First-principles data

formula  space group  case  theory  volume [Å³ per atom]  measured
rutile MgF2  -  +1.5% biaxial strain in the (001) plane  LDA  11  unstrained MgF2 (P42/mnm): volume = 10.88 Å³/atom (diffraction)
Sn2Si6C7Ge  P3m1, #156  +2.4% biaxial strain in the (0001) plane  GFN1-xTB (tight binding)  13  -
L12 Au3Cu  -  -  WC  16  volume = 15.76 Å³/atom (diffraction)
Ni3Al  Fm-3m, #225  at 6 GPa  PBEsol  11  -
CuSnO2  P4mm, #99  -  LDA  15  -
Mg2TlAlCl8  Cmmm  at 2 GPa  PBEsol  23  -
CdSnS2  R3m, #160  +0.75% uniaxial strain along [1-100]  PBE+D3(BJ)  27  -
TaNbC2  P-6, #174  +2.4% biaxial strain in the (0001) plane  PET-MAD-S 1.6 (machine-learned potential)  13  -
Mg4SSeTe2  P3m1  -  PBE  29  -
Cd2ZnSeTe2  Imm2  -  SevenNet-0 (machine-learned potential)  32  -
NbVNi6  C2/m  -1% uniaxial strain along [001]  vdW-DF-C09  11  -
Ti3SiO8  Cmmm  -  PBEsol  10  -
AlBP2  P-6m2, #187  -  rev-vdW-DF2  20  -
Cs2MgAsI  Ima2, #46  -  PET-OMat-S (machine-learned potential)  47  -
GeHfCSn  R3m  -  LDA  19  -
Ge3Pb5O8  Imm2, #44  -  vdW-DF-C09  18  -
CSi2  P3m1, #156  -  PBE  13  -
In4SbP3  P-43m, #215  -  r²SCAN+D3(BJ)-ATM  28  -
TaVSe5  Pm  -  PET-OMAD-S+D3(BJ) (machine-learned potential)  24  -
1T-SnSe2  -  -2.25% uniaxial strain along [0001]  LDA  24  unstrained SnSe2 (P-3m1): volume = 25.64 Å³/atom (diffraction)
Li4CoF7  F-43m, #216  +1.5% biaxial strain in the (001) plane  PET-OMat-S (machine-learned potential)  12  -
Nb3MoS7Se  P3m1  +0.5% biaxial strain in the (0001) plane  LDA  19  -
hcp Cu  -  +2% biaxial strain in the (11-20) plane  PBEsol  12  unstrained Cu (Fm-3m): volume = 11.81 Å³/atom (diffraction)
B2 MgAu  Pm-3m, #221  -  PBE  18  volume = 17.48 Å³/atom (diffraction)